DFT results

Q: What does r2SCAN give for SnGeSi₄ in P3m1 (-0.8% strain applied along the [0001] axis)?
A: The volume is 22.7 Å³ per atom.

Task: estimate the PBEsol result for Al₂GaB₂Sb₅ in Imm2.
Answer: elastic Debye temperature 307.1 K

Task: estimate the r2SCAN result for YAu in P63/mmc.
Answer: volume 25.9 Å³ per atom
Experiment gives YAu (Pm-3m) a volume of 22.54 Å³/atom (diffraction).

Task: estimate the HSE06 result for Ni₂VCa₂ in C2/m.
Answer: magnetic moment 0.00 μB per atom

Task: estimate the r2SCAN result for CuRu₂ in P6̄m2 (fixed Ru₂Rh cell).
Answer: magnetic moment 0.17 μB per atom

Task: estimate the HSE06 result for GaZnCaSr in Amm2 (remark: doubtful: it includes the strain energy of another functional's geometry).
Answer: formation energy -0.29 eV per atom

Q: What does PBEsol give for α-FeSi₂ (+2% strain applied along the [001] axis)?
A: The lowest optical phonon at the zone centre (negative if imaginary) is 225.4 cm⁻¹.

Q: What does LAK give for Ti₄C₂SbAs in P6̄m2 (remark: doubtful: it includes the strain energy of another functional's geometry)?
A: The formation energy is -0.78 eV per atom.

Task: estimate the LDA result for AgCuMg₂Sb₂ in P4̄m2.
Answer: density of states within about 0.4 eV of the Fermi level 0.132 states/eV per atom and energy of mixing from MgAgSb and MgCuSb in the F-43m structure 5.233 meV/atom

Task: estimate the Stillinger-Weber (force field) result for Hg₃CdSTe₃ in Amm2 (+0.8% isotropic strain within the (001) plane).
Answer: volume 31.6 Å³ per atom

Q: What does PET-OMAD-S (machine-learned potential) give for CaSr₅As₄P₂ in Amm2?
A: The volume is 28.3 Å³ per atom.

Q: What does rVV10 give for Zr₂S₃Te in Pmn2₁?
A: The bulk modulus is 31 GPa.

Q: What does HSE06 give for BiInO2S in P4mm (on the lattice of BiGaO2S)?
A: The calculated smallest direct gap is 4.093 eV.

Task: estimate the vdW-DF-cx result for AuPbSnBr₇ in P1 (remark: doubtful).
Answer: electron effective mass 1.26 electron masses

Q: What does HSE06 give for CsCl-type LiPd in Pm-3m (+1% biaxial strain in the (111) plane)?
A: The density of states within about 0.2 eV of the Fermi level is 0.164 states/eV per atom, the mean Fermi velocity is 13.83 10⁵ m/s, the energy relative to the unstrained cell is 0.941 meV/atom and the mean in-plane stress, positive in tension is 1.266 GPa.

Task: estimate the PBEsol+DMFT result for Au₄MnHf in P4/mmm (P = 8 GPa).
Answer: largest lasting moment of a d shell in the paramagnet 3.828 μB and largest instantaneous moment of a d shell 3.924 μB

Task: estimate the HSE06 result for LiHS in Ama2.
Answer: calculated smallest direct gap 4.669 eV

Q: What does rSCAN give for delafossite CuAlO2 in R-3m (remark: doubtful: it includes the strain energy of another functional's geometry)?
A: The formation energy is -2.35 eV per atom.

Task: estimate the HSE06 result for Nb₅TaK₂O₁₆ in P1.
Answer: calculated band gap 4.33 eV

Task: estimate the HSEsol result for BiZr₄Ti₄Sb₃ in Amm2.
Answer: calculated band gap 0.00 eV

Task: estimate the PBEsol result for ZnRuAs in P4/nmm.
Answer: lowest optical phonon at the zone centre (negative if imaginary) 100.0 cm⁻¹, resistivity from phonons at 300 K (in the basal plane) 30.75 μΩ cm, resistivity from phonons at 300 K (along c) 44.81 μΩ cm, electron-phonon coupling constant λ 0.583 and electrons' mean free path at 300 K 4.489 nm

Task: estimate the MS-PBEl result for SnCu₄Sb in P4/mmm (fixed Ag₄SnSb cell).
Answer: density of states within about 0.2 eV of the Fermi level 0.408 states/eV per atom

Q: What does r2SCAN give for ZrTa2VSi2 in Cm?
A: The phonon-limited resistivity at 300 K is 47.9 μΩ cm.

Task: estimate the HISS+SOC result for Ru₂LaSiP in I4mm.
Answer: density of states within about 0.2 eV of the Fermi level 0.320 states/eV per atom

Task: estimate the PBEsol result for InIr₂Ti in I4/mmm (fixed HfIr₂In cell) (remark: doubtful).
Answer: Drude plasma energy (mean over directions) 4.659 eV, Drude plasma energy (in the basal plane) 2.190 eV, resistivity times mean free path, ρλ (mean over directions) 15.61 10⁻¹⁶ Ω m² and resistivity times mean free path, ρλ (in the basal plane) 67.36 10⁻¹⁶ Ω m²

Task: estimate the revM06 result for SrHN in Pnma.
Answer: calculated smallest direct gap 4.735 eV

Q: What does r2SCAN give for Mg6BeSe3Te4 in R3m?
A: The hole mass (harmonic mean over directions) is 0.580 m_e.

Q: What does PBEsol give for Mg₂Ge₄S₃Se₃ in Cm?
A: The volume is 20.1 Å³ per atom.

Task: estimate the r2SCAN result for Au5Sn in R32 (+1.5% uniaxial strain along [0001], other dimensions held).
Answer: density of states within about 0.2 eV of the Fermi level 0.265 states/eV per atom

Task: estimate the PBEsol result for ZrTaCN in P6₃mc (remark: without LO-TO splitting).
Answer: highest zone-center phonon 682 cm⁻¹

Task: estimate the PET-MAD-S 1.6+D3(BJ) (machine-learned potential) result for K₂SeI₄ in I4/mmm.
Answer: elastic constant C44 5.26 GPa, Poisson's ratio (Hill average) 0.257, longitudinal speed of sound in a polycrystal 2.294 km/s, transverse speed of sound in a polycrystal 1.311 km/s and elastic Debye temperature 125.7 K

Q: What does AM05 give for AlCa₃O in Pm3̄m (-0.5% strain applied along the [110] axis) (remark: doubtful: the k-mesh, or the interpolation on it, may be too coarse)?
A: The volume is 22.1 Å³ per atom.